| compound | symmetry | system | lab value | functional | remark | result |
|---|---|---|---|---|---|---|
| NiIn2 | Fm-3m | - | - | r2SCAN | - | mean atomic volume 19.6 Å³ per atom |
| Sr3PdAs4 | Immm | - | - | SCAN | - | N(E) within ~0.2 eV of EF 0.235 states/eV per atom |
| TiCu2Al3 | Pm | - | - | r2SCAN+SOC | - | mean atomic volume 14.2 Å³ per atom |
| Ag2SnS2Se | Cmc2_1 | - | - | r2SCAN | without LO-TO splitting | ω_max(Γ) 358 cm^-1 |
| Rb2GeCl2Br4 | C2/m | - | - | r2SCAN | doubtful | mh* (harmonic average over directions) 1.096 m_0 |
| SnFBr | C2/m | at 4 GPa | - | rVV10 | doubtful | unit cell dimension a 5.761 Å; cell parameter along the b axis 5.761 Å; avg. NN distance rNN 2.705 Å; distance from tin to the closest atom in its first coordination shell 2.499 Å; maximum first-shell Sn–neighbour separation r_max 2.499 Å; relative change in volume ΔV/V0 -9.323 % |
| BaPtSn | P-6m2 | - | - | WC | - | lowest zone-centre optic mode frequency (negative when imaginary) 67.38 cm^-1 |
| Al4P3N | R3m | - | - | PBEsol | - | mean atomic volume 17.8 Å³ per atom |
| LiKSTe4 | I-4 | - | - | HISS | - | calculated E_gap 0.98 eV |
| Mg3PCl3 | Pm-3m | - | - | HSE06 | - | calculated minimum direct energy gap 3.307 eV |
| Cd5PbSe6 | C2/m | - | - | r2SCAN | - | calculated E_gap 0.33 eV |
| NbVW | P-3m1 | - | - | LDA | - | mean atomic volume 15.1 Å³ per atom |
| Ba2AlTaO6 | Fm-3m | at 2 GPa | - | SevenNet-0 (machine-learned potential) | - | mean atomic volume 12.9 Å³ per atom |
| Fe3GaAl2 | P4/mmm | -3.6% biaxial strain in the (001) plane | - | HSE06 | doubtful: the cell isn't fully relaxed | mean atomic volume 12.2 Å³ per atom |
| LaAlSi | I4_1md | - | - | PET-OMAD-S (machine-learned potential) | - | elastic constant C44 49.87 GPa; ν (Hill average) 0.265; aggregate compressional wave velocity VP 5.350 km/s; transverse sound velocity vt of the polycrystalline aggregate 3.027 km/s; Debye temperature from elastic constants 356.4 K |
| CsTl2InCl6 | R3 | - | - | optB88-vdW | doubtful: it includes the strain energy of another functional's geometry | formation enthalpy -1.44 eV/atom |
| ZrVI6 | P-31m | at 2 GPa | - | LDA | not the ground state | net magnetization 0.31 μ_B/atom |
| LiHfRhPb | F-43m | - | - | vdW-DF3-opt1 | - | lowest zone-centre optic mode frequency (negative when imaginary) 129.6 cm^-1 |
| Hg6S3Se2Te | P3m1 | on the lattice of Cd6S3Se2Te | - | PBEsol | without LO-TO splitting | ω_max(Γ) 273 cm^-1 |
| Zn2PS4 | I-42m | on the lattice of Cu2PS4 | - | mBEEF | - | N(E) within ~0.2 eV of EF 0.474 states/eV per atom |
| Ti3Ru | Immm | - | - | AM05 | doubtful: it includes the strain energy of another functional's geometry | formation enthalpy -0.38 eV/atom |
| VAu | P2_1/m | - | - | BEEF-vdW | - | formation enthalpy 0.05 eV/atom |
| NaBeAs | P-6m2 | - | - | PBEsol | doubtful; without LO-TO splitting | ω_max(Γ) 589 cm^-1 |
| Heusler MnCo2Ge | - | -4.5% biaxial strain in the (001) plane | unstrained MnCo2Ge (Fm-3m): saturation moment per atom 1.28 μB | LDA | - | net magnetization 1.13 μ_B/atom |
| BaInGa3 | I-4m2 | +2% biaxial strain in the (001) plane | - | r2SCAN-L | - | N(E) within ~0.2 eV of EF 0.287 states/eV per atom; E_strain 4.250 meV atom⁻¹; average in-plane normal stress (+ tensile, − compressive) 1.347 GPa |
| RuSn2 | I4/mcm | +2% biaxial strain in the (110) plane, other dimensions held | - | HSE06 | - | calculated E_gap 0.00 eV |
| Cd3ZnSe3Te | Cm | +1.5% uniaxial strain along [100] | - | PBEsol | - | lowest zone-centre optic mode frequency (negative when imaginary) 29.19 cm^-1 |
| Nb4VCrC2N4 | Cm | -1.5% biaxial strain in the (100) plane | - | PET-OMAD-S (machine-learned potential) | without LO-TO splitting | ω_max(Γ) 718 cm^-1 |
| Zn5S3SeTe | Imm2 | - | - | PET-MAD-S 1.6 (machine-learned potential) | - | Hill shear modulus 31.46 GPa; Hill-averaged Young's modulus 81.36 GPa; ν (Hill average) 0.293; aggregate compressional wave velocity VP 4.741 km/s; transverse sound velocity vt of the polycrystalline aggregate 2.565 km/s; Debye temperature from elastic constants 304.8 K |
| perovskite LiNiH3 | - | - | - | PBEsol | - | bulk modulus 99 GPa |
| Zr2S | P6_3/mmc | +0.75% uniaxial strain along [0001] | - | r2SCAN+SOC | - | N(E) within ~0.2 eV of EF 0.408 states/eV per atom; E_strain 0.834 meV atom⁻¹; applied uniaxial stress (σ > 0 for tension) 1.630 GPa |
| CsBrF6 | R-3m | +1.5% biaxial strain in the (11-20) plane | unstrained CsBrF6 (R-3): volume 17.48 Å³/atom (diffraction) | HISS+SOC | - | mean atomic volume 20.4 Å³ per atom |